Simulation summary

1. Si with 4×10¹⁴ cm⁻³ Al at +0.15% strain: VASP (PBEsol) (remark: the next with an even envelope) splitting to the next level 9.54 meV
2. HfZnCu2Te4 [No. 111]: HSE calculated least direct gap 2.33 eV
3. hexagonal close-packed yttrium: GGA-PBE volume 32.9 Å³ per atom [measured: volume 33.01 Å³/atom (diffraction)]
4. Si(111) with mixed H/P/SH termination (1/3 ML each) under +0.5% strain: GGA-PBEsol grafting energy -0.137 eV per site
5. barium digermanide (BaGe2) [No. 191]: r2SCAN+rVV10 net moment 0.00 μB per atom
6. Cd2TlCl7 [No. 166]: r2SCAN+rVV10 density 3.92 g/cm³, energy above competing phases 110 meV/atom, cohesive energy 2.54 eV/atom
7. AlNaSe2 [No. 140]: r²SCAN density 3.73 g/cm³, energy above competing phases 24 meV/atom, cohesive energy 3.64 eV/atom
8. Al2O3: α-Al2O3 with 1 Mg and 2 H added, and 1 Al removed, in charge state +1, structure b35b2f: our DFT code (PBEsol) energy from the start -0.16 eV
9. Zr2BBr2 [No. 166]: rev-vdW-DF2 volume 20.9 Å³ per atom
10. Ba2SiTe4 [No. 11]: r2SCAN+rVV10 density 5.20 g/cm³, energy above competing phases 3 meV/atom, cohesive energy 4.04 eV/atom [measured: density 5.22 g/cm³ (monoclinic)]
11. C: diamond with 1 Si added and 2 C removed, structure 1d1e71: our DFT code (PBEsol) energy from the start -0.55 eV
12. surface of H–Si–NH–Si(O)(O)–SH dimers strained by −1%: GGA-PBE strain and crowding energy 0.60 eV per dimer, ionisation energy 4.31 eV
13. hexagonal chromium disilicide: r²SCAN volume 11.6 Å³ per atom [measured: volume 12.02 Å³/atom (diffraction)]
14. Nb4Ca [No. 129], no spin: GGA-PBE density 6.32 g/cm³, cohesive energy 5.81 eV/atom, states at Fermi level 1.33 per eV per atom
15. 4H polytype of SiC containing 10^19.3 Al atoms/cm³ and 10^20 Sn atoms/cm³ as dopants after growth at 2175 °C in a 10^−1 bar hydrogen ambient with anion share 1: VASP (PBEsol with hybrid band edges) (remark: hydrogen from H2 or its compound with the anion, whichever gives it the lower chemical potential; in holes, at the solubility limit) log10 of the doping limit per cm³ 18.05
16. HfO2: polar orthorhombic HfO2 with 1 Al and 3 H added, and 1 Hf removed, structure 920df9: r²SCAN energy from the start -1.24 eV